Calculated properties

According to EAM (force field), FePt6Ag in P4/mmm, no. 123 has a softest optical mode frequency at q = 0 (negative if unstable) of 76.19 cm^-1. According to rVV10, urea phase I (CH4N2O) has a m_e* of 0.75 mₑ. At the LDA level, Hf4CdC2As in P-6m2 (remark: doubtful: it includes the strain energy of another functional's geometry) shows a heat of formation of -0.81 eV/atom. At the MACE-MPA-0 (machine-learned potential) level, Pb3CdSe4 in I4/mmm, no. 139 shows an elastic stiffness c44 of 15.02 GPa, a Poisson's ratio (Voigt–Reuss–Hill average) of 0.289, a polycrystalline longitudinal elastic wave velocity v_l of 3.102 km s⁻¹, a transverse wave speed c_T in a polycrystalline solid of 1.690 km s⁻¹ and a Debye temperature from elastic wave velocities of 183.5 K. At the DD-RSH-CAM level, Rb2TaNbO6 in Imm2, no. 44 (+3.38% shear deformation between [010] and [100]) shows a calculated direct gap E_g,dir of 4.765 eV. At the HSE06 level, Na2TlInI4 in Imma, no. 74 shows a calculated VBM–CBM gap of 3.14 eV. According to MACE-MPA-0 (machine-learned potential), Ag8In3 in C2/m, no. 12 (+1.2% shear deformation between [100] and [010]) has an energy difference ΔE with respect to the unstrained lattice of 0.255 meV/atom and a shear stress τ of 0.356 GPa. Experiment gives ZnGeP2 (I-42d) a volume of 20.05 Å³/atom (diffraction). According to PET-OMAD-S (machine-learned potential), chalcopyrite zinc germanium diphosphide has a volume per atom of 19.7 Å3/atom. According to r²SCAN+D3(BJ), SnPt2S3Se3 in P3m1 has an elastic stiffness c33 of 28.66 GPa, an elastic stiffness c44 of 14.98 GPa, a Poisson's ratio (Voigt–Reuss–Hill average) of 0.237 and a directional harmonic mean hole mass ⟨1/m_h*⟩⁻¹ of 1.135 mₑ. At the r2SCAN level, NbTa2Fe3 in P4/mmm, no. 123 shows a lattice parameter a of 3.068 Å, a cell length c of 9.199 Å, a calculated density of 11.93 g cm⁻³ and an average nearest-neighbour interatomic distance of 2.650 Å. According to GFN1-xTB (tight binding), tungsten(IV) selenide in P-6m2, no. 187 (4 GPa) has a m_e* of 0.55 mₑ. At the r2SCAN level, Sc3Y2Ga2N7 in R3m, no. 160 (under biaxial strain of +1.2% in the (0001) plane) shows a (0001) out-of-plane strain of -0.556 %. At the r2SCAN level, PbTl2Se2O8 in R-3m shows a bulk modulus B_0 of 37 GPa. According to PET-OMat-S (machine-learned potential), Co4V2Si3Ge in Amm2 has a heat of formation of -0.26 eV/atom. According to HSE06+D3(BJ), Hf3Ti2Se7Te3 in P3m1 (on the lattice of Hf3Zr2Se7Te3) has a calculated VBM–CBM gap of 0.00 eV. According to LDA, Co2SbO6 in P-31m, no. 162 (remark: doubtful: it includes the strain energy of another functional's geometry) has a heat of formation of -1.49 eV/atom.